First-principles data

Co₃SnGe₂ (P6/mmm), spin-orbit: if heavy / the bands' velocities (r2SCAN, with PBEsol's spin-orbit correction) / r²SCAN intraband plasma frequency with spin-orbit coupling correction, if any: 5.04 eV
ScGaTi₂TaSbO₁₂ (Cm) / r2SCAN meta-GGA / ρ: 5.91 g/cm³ / E_compound − E_competing phases: 35 meV atom⁻¹ / cohesive energy per atom: 6.21 eV per atom
Ba₄PbBi₅ (C2/m) / r2SCAN+rVV10 / mean atomic volume: 38.5 A^3/atom
Cs₄BiSb₃ (P2₁) / r2SCAN meta-GGA / r2SCAN Boltzmann-transport lattice thermal conductivity κ_l along the best-conducting direction at 300 K: 0.37 W/(m K)
NiBe₂Al₄ (Cmcm) / r2SCAN meta-GGA / magnetic moment per atom: 0.00 μ_B/atom
alpha-GaTe / r2SCAN+rVV10 / magnetic moment per atom: 0.00 μ_B/atom
HfVMo (Imma), (211) face / r2SCAN meta-GGA / work function: 3.88 eV
SbPS₄ (C2) / r2SCAN+rVV10 / G-modulus: 8 GPa / elastic modulus (E): 23 GPa
KMoO2F (P3121) / G0W0 from r2SCAN / quasiparticle band narrowing at the Fermi energy (G₀W₀ on top of r²SCAN): 3 % / r2SCAN+G0W0 occupied QP bandwidth: 1.58 eV / G0W0 quasiparticle weight at the Fermi level (r2SCAN starting point): 0.56
Sc₆Al₂N (Fm3̄m) / Meep, on r2SCAN / extinction ratio of the wire grid at 365 nm: 16.3 dB / optical transmission through the wire-grid polarizer (WGP) at 365 nm: 62 %
Ag₂SiTe₃ (Cc), temperature: 600, bands: hse06, carriers: electrons, doping: 19 / perturbation theory (r2SCAN) / high-frequency dielectric constant used as input to AMSET: 10.9
CdZnInSbTe2 (Cm) / DD-r2SCANH with spin-orbit coupling / energy by which the lowest direct gap exceeds the band gap with the DD-r2SCANH functional: 0.00 eV
CaTa₂O₆ (C2/m) / r2SCAN meta-GGA / mean atomic volume: 13.8 A^3/atom; vs experiment: CaTa2O6 (Pnma): volume 12.41 Å³/atom (diffraction)
MgV2F6 (C2/m) / HSE06 hybrid DFT / calculated E_g (direct): 3.94 eV
Mg₂ZnN₂ (P3m1) / r2SCAN meta-GGA / incompressibility: 94 GPa
ZnSiAs2 (Pmc21) / G0W0 with spin-orbit coupling / calculated band gap: 1.07 eV; vs experiment: ZnSiAs2 (I-42d): band gap 1.7 eV
Nb₇Bi (Im3̄m), (321) face / r2SCAN meta-GGA / γ_surf: 2.04 J/m²
ZnSb₂ (P2₁/c), temperature: 600, bands: hse06, carriers: electrons, doping: 19 / AMSET without the carriers' screening of phonons (r2SCAN's bands fitted to HSE06's, with spin-orbit coupling) / inverse electron lifetime due to polar phonons in the impurity-free crystal at 600 K: 15.8 per ps / n-type Seebeck coefficient S (10¹⁹ cm⁻³, 600 K, AMSET): -321 uV/K
Zr3TiPt4 (P1) / DFT (PBEsol) / G-modulus: 53 GPa / elastic modulus (E): 145 GPa
LiMoO₂ (I4₁/amd) / r2SCAN+U / magnetic moment per atom: 0.00 μ_B/atom
Cs2Cd3Te4 (Ibam), (011) surface / r2SCAN+rVV10 / γ_surf: 0.35 J/m²
LaRhTeO₆ (P312), temperature: 300 / Boltzmann equation in PET-MAD, on a structure that the potential relaxed and DFT didn't / phonon MFP at 50% of cumulative κ_L at 300 K from the Boltzmann transport equation with an MLIP: 24.7 nm / lattice contribution to the a-axis thermal conductivity at 300 K (MLFF + BTE): 6.71 W/(m K) / κ_ph,b (300 K, MLIP + BTE): 6.71 W/(m K) / κ_ph ∥ c (300 K, BTE, ML potential): 4.93 W/(m K)
Ta₃Al₂C (P4₁32) / r2SCAN meta-GGA / enthalpy of formation: -0.53 eV per atom
Nd₂Zr₃O₉ (P1̄) / HSEsol, of the electrons alone, at long wavelengths / optical refractive index: 2.100 / birefringence Δn: 0.037
Ta₂Zn₃Al₁₄Ge (P2₁/m) / r2SCAN meta-GGA / magnetic moment per atom: 0.00 μ_B/atom
PbBiCrTiO₆ (R3) / r2SCAN+U / largest local moment: 2.40 Bohr magnetons / magnetization: 0.00 T / energy by which FM order is favored over the best competing order: -8 meV per magnetic atom
Zr₃BSe₂ (P6₃/mmc) / r2SCAN meta-GGA / ρ: 6.64 g/cm³ / E_compound − E_competing phases: -9 meV atom⁻¹ / cohesive energy per atom: 6.07 eV per atom / electronic density of states at the Fermi level N(E_F): 0.31 per eV per atom
Sr₂NiH₄ (Pnma) / r2SCAN meta-GGA / mean atomic volume: 13.3 A^3/atom
Bi₉Te (C2/m), no spin / r2SCAN+rVV10 / mean atomic volume: 35.3 A^3/atom
FeNiSi₄ (I4₁/amd) / r2SCAN meta-GGA / frequency shift per unit pressure of the highest Gamma-point phonon: 4.39 cm⁻¹ per GPa / Grüneisen constant of the highest-wavenumber vibration at the Brillouin zone centre: 2.02 / pressure coefficient of the highest-frequency Raman mode: 4.43 cm⁻¹ per GPa / min. mode Gruneisen parameter at Γ (wavenumbers over 50 cm⁻¹): 1.20 / B (hydrostatic compression): 186 GPa / ω_max(Γ) without LO-TO splitting: 406 cm⁻¹
MgCoRhS4 (Imma) / r2SCAN meta-GGA / calculated band gap: 1.03 eV
CdZnGe₂AsP₃ (P1), wavelength: 670, thickness: 2000, diameter: 20, bias: 3, gap: HSE06, bands: semilocal / AMSET (on r2SCAN's bands) / electron mobility in the photodiode: 1395.9 cm²/(V s) / hole drift mobility in the photodiode: 342.3 cm²/(V s)